Computed values

formula & symmetry & system & functional & remark & valence band maximum below the vacuum level [eV] & experimental value \\
\hline
BeSiP2 & R3m & (11-20) surface, 9.0 Å film & PBEsol & - & 5.33 & - \\
Ge2SSe & Pmc21 & sheet, 4 layers & LAK & doubtful & 4.55 & Ge2SSe (alloy, Pnma): ionisation energy = 5.6 eV (XPS) \\
WSSe & - & 2D sheet & PBEsol & doubtful & 5.82 & - \\
K$_{2}$Au$_{2}$GeSe$_{4}$ & - & (010)-oriented slab, ca. 10 Å thick, in the ordered crystal's own setting & PW91 & - & 5.04 & - \\
copper tungsten sulfide Cu$_{2}$WS$_{4}$ & - & point defect As$_\text{S}$ in a sheet, doped with 6.25% arsenic & r2SCAN & doubtful & 5.73 & - \\
trigonal ordered Ga$_{0.5}$Al$_{0.5}$As (11$\bar{2}$0) surface & P3m1 & t$_{film}$ = 4.0 Å & PBE+D4 & - & 5.61 & - \\
chalcopyrite GaP$_{0.5}$As$_{0.5}$ (110) surface & - & t$_{film}$ = 5.9 Å & PBE+D3 & - & 5.17 & - \\
PbSeO$_{3}$ & - & 2D sheet & PBE & - & 5.98 & - \\
chalcopyrite-type ZnSnP$_{2}$ (110) surface & - & t$_{film}$ = 4.0 Å & PBE & - & 5.32 & ZnSnP2 (I-42d): ionisation energy = 5.2 eV \\
orthorhombic ordered Ge$_{0.5}$Si$_{0.5}$O$_{2}$ (010) surface & P2$_{1}$2$_{1}$2 & t$_{film}$ = 4.7 Å & MS2 & - & 7.98 & - \\
Ga3As2Sb & Imm2 & (010) surface, 6.3 Å film & PBE & - & 4.60 & - \\
zinc-blende AlSb (110) surface & - & t$_{film}$ = 15.4 Å & r2SCAN & - & 5.07 & ionisation energy = 5.22 eV ((110) face) \\
trigonal MgSiN$_{2}$ (11$\bar{2}$0) surface & P3m1 & t$_{film}$ = 10.8 Å & LDA & - & 4.84 & - \\
orthorhombic Mg$_{6}$SiSn$_{2}$ (001) surface & Immm & t$_{film}$ = 21.0 Å & HSE06 & - & 4.16 & - \\
cinnabar-type HgSe & P3121 & (10-10) surface, 13.5 Å film & LDA & - & 6.01 & HgSe (F-43m): ionisation energy = 5.8 eV (photoelectric threshold) \\
rhombohedral ordered AlP$_{0.2}$As$_{0.8}$ (11$\bar{2}$0) surface & R3m & t$_{film}$ = 8.0 Å & PBE+D3 & - & 5.53 & - \\
hexagonal TiSSe & P6$_{3}$mc & 2D sheet, 1-layer-thick film & PBE+D3(BJ) & - & 6.17 & - \\
zinc-blende InP (110) surface & F$\bar{4}$3m & t$_{film}$ = 4.2 Å & PBEsol & - & 5.40 & ionisation energy = 5.69 eV ((110) face, photoelectric threshold) \\
InGaAlSb3 & P3m1 & (11-20) surface, 8.9 Å film & HSE06 & - & 5.08 & - \\
trigonal MgHg$_{2}$STe$_{2}$ (11$\bar{2}$0) surface & P3m1 & t$_{film}$ = 6.7 Å & HSE06 & - & 5.85 & - \\
MgO & Fm-3m & (110) surface, 4.5 Å film & PBE & - & 4.43 & MgO (Fm-3m): ionisation energy = 6.7 eV (MIES) \\
orthorhombic Al$_{2}$GaP$_{2}$As (010) surface & Imm2 & t$_{film}$ = 11.7 Å & PBE & - & 5.33 & - \\
orthorhombic indium gallium nitride InGa$_{2}$N$_{3}$ (100) surface & Cmc2$_{1}$ & t$_{film}$ = 9.9 Å & PBEsol & - & 6.12 & - \\
rhombohedral GaAl$_{4}$PAs$_{4}$ (11$\bar{2}$0) surface & R3m & t$_{film}$ = 6.0 Å & PBEsol+D3(BJ)-ATM & - & 5.32 & - \\